Simulation summary

At the GGA-PBEsol level, ordered In0.5Ga0.5Sb in P3m1 (-1% uniaxial strain parallel to [11-20]) (remark: without LO-TO splitting) shows a top zone-centre optical mode of 206 cm⁻¹.
According to HSE, ordered Hf0.5Ti0.5O2 in P-4m2 has a theoretical min. direct gap of 4.090 eV.
According to GGA-PBE, silver thioarsenite (Ag3AsS3) in R3c ((0001)-plane biaxial strain: -3.6%) has an electron effective mass of 0.43 m0.
In the lab, MgAg (Pm-3m) shows a formation enthalpy of -36.9 kJ/mol (at 273 K, by solution calorimetry). According to LAK, B2 MgAg (remark: doubtful: it includes the strain energy of another functional's geometry) has an enthalpy of formation of -0.08 eV/atom.
At the GGA-PBE level, LaPd2Si2 in I4/mmm shows a lowest optical phonon frequency at Γ (imaginary shown as negative) of 98.65 cm⁻¹.
According to GGA-PBE, Ge3Si13 in Pm (+1.5% biaxial strain in the (001) plane, other dimensions held) has a mean nearest-neighbour (NN) spacing of 2.396 Å, a minimum distance from Ge to its nearest neighbors of 2.431 Å and a distance from Ge to its farthest first-shell neighbor of 2.453 Å.
According to PET-MAD-S 1.6 (machine-learned potential), Al3PAs2 in I-4m2 (remark: without LO-TO splitting) has a top zone-centre optical mode of 428 cm⁻¹.
According to DFT-LDA, Pb3ZrF10 in Pmmm (remark: doubtful: it includes the strain energy of another functional's geometry) has an enthalpy of formation of -2.94 eV/atom.
According to DFT-LDA, CdZnSe2 in P3m1 has an enthalpy of formation of -0.52 eV/atom.
According to SevenNet-l3i5 (machine-learned potential), ilmenite-type MnSnO3 in R-3 (+1.5% shear strain between [11-20] and [0001]) (remark: not the ground state) has a strain energy Es of 0.314 meV/atom and a τ of 0.535 GPa.
At the GGA-PBE level, InCu7O4 in C2/m shows an enthalpy of formation of -0.43 eV/atom.
At the DFT-LDA level, InGaAl2N4 in P3m1 shows a VRH shear modulus G of 94.41 GPa, a modulus of elasticity (Hill average) of 242.5 GPa, an elastic modulus C11 of 320.8 GPa, an elastic modulus C12 of 124.9 GPa and an elastic modulus C13 of 103.9 GPa.
As measured, In0.25Ga0.75N (alloy, P63mc) has a band gap of 2.55 eV (film, 105 nm, 295 K, optical transmission). According to SCAN, ordered In0.25Ga0.75N in Pm (+2% uniaxial strain parallel to [010]) has a theoretical band gap of 1.32 eV.
At the MACE-MPA-0 (machine-learned potential) level, In5GaAlN7 in R3m ((0001)-plane biaxial strain: +1.2%) shows an average volume per atom of 14.9 Å^3/atom.
At the GGA-PBE level, Ag4Pd in Ccce (on the lattice of Ag4In) shows a N(E) within ~0.2 eV of EF of 0.310 states/eV per atom.
According to DFT-LDA, C14 Laves phase NbFe2 in P63/mmc ((0001)-plane biaxial strain: -4.5%) (remark: doubtful) has a total magnetic moment per atom of 0.19 μB per atom.
According to GGA-PBEsol, PtHg2 in P4/mmm (-3% uniaxial strain parallel to [110]) (remark: without LO-TO splitting) has a top zone-centre optical mode of 173 cm⁻¹.
According to GGA-PBEsol, LaAuCdCu in F-43m has a density of 10.11 g cm⁻³, a mean nearest-neighbour (NN) spacing of 3.011 Å, an a-axis lattice constant of 6.953 Å and a mean distance between the gold site and the 8 closest atoms of 3.011 Å.
According to PBE0@PBE, HfSnO4 in Cmmm has a theoretical min. direct gap of 4.651 eV.
According to r²SCAN, CuAlCl4 in P2/m (+2.4% uniaxial strain along [100], other dimensions held) has an electron effective mass of 0.49 m0.
According to PET-MAD-S 1.6 (machine-learned potential), Ca2PbSn5 in Pmmm (+3% shear strain between [100] and [001]) has a strain energy Es of 1.290 meV/atom and a τ of 0.482 GPa.
At the GGA-PBE level, YTaO4 in P-4m2 shows a hole effective mass mh* harmonically averaged over directions of 1.389 m0.
At the WC level, rock-salt SiC in Fm-3m (remark: doubtful: it includes the strain energy of another functional's geometry) shows an E − E(P63mc, form 1) of 686.4 meV/atom.
According to GGA-PBE, magnesium sulfate (MgSO4) in Cmcm (strained +1.8% in shear between [010] and [100]) has a strain energy Es of 0.495 meV/atom and a τ of 0.760 GPa.